Calculations on FeCoPdIr [Pmmm] with DFT-PBEsol yield a mean atomic volume of 12.7 Å³ per atom.

Calculations on Y3AlO6 [#8] with MACE-MPA-0+D3(BJ) (machine-learned potential) yield a min. optical phonon freq. at Γ (imag. as negative) of 66.75 cm⁻¹.

With PBE+D3(BJ), we obtain for TaW2MoSe8 [#187] a mean atomic volume of 20.1 Å³ per atom.

Calculations on NbN (niobium nitride) [#109] with HSEsol yield a computed E_g^dir of 1.191 eV.

Calculations on InBNSb [#160] (-1.5% uniaxial deformation along [11-20]) with SevenNet-l3i5 (machine-learned potential) yield a strain energy per atom of 0.584 meV atom⁻¹ and a uniaxial stress (tension positive) of -0.687 GPa.

With DFT-PBE, we obtain for Nb4C3N [#221] (lattice parameters set to V4C3N values) a density of electronic states g(E) within roughly 0.2 eV on either side of the Fermi level of 0.281 states/eV per atom.

Calculations on W3MoSe5Te3 [#6] with PBE+D3(BJ) yield an a-axis length of 5.816 angstrom, a b of 3.361 angstrom, a cell length c of 13.17 angstrom, a D_calc of 9.191 g/cc, a mean nearest-neighbour (NN) spacing of 2.583 angstrom and a ∠(a, c) of the conventional cell of 90.01 °.

With MACE-MPA-0 (machine-learned potential), we obtain for sellaite (magnesium fluoride) a mean atomic volume of 11.4 Å³ per atom. In the lab, it shows a volume of 10.73 Å³/atom (diffraction).

With MS2, we obtain for Na2Ti2Sb2O [#139] (+2.4% (001) biaxial strain) a density of electronic states g(E) within roughly 0.2 eV on either side of the Fermi level of 0.321 states/eV per atom, a spin polarization near the Fermi level of 48.41 % and a largest atomic spin magnetic moment of 0.704 μ_B.

Calculations on LuYAl2O6 [#121] with SevenNet-0+D3(BJ) (machine-learned potential) (remark: without LO-TO splitting) yield an ω_max(Γ) of 798 cm⁻¹.

Calculations on LiBeP [#129] (+1% (001) biaxial strain) with DFT-PBE yield a min. optical phonon freq. at Γ (imag. as negative) of 189.3 cm⁻¹, an average electronic part of the relative permittivity of 8.278 and an orientationally averaged refractive index in the long-wavelength limit of 2.877.

With DFT (LDA), we obtain for RbSn2PCl6 [P4/mmm] (remark: doubtful: it includes the strain energy of another functional's geometry) a ΔH_f of -0.72 eV per atom.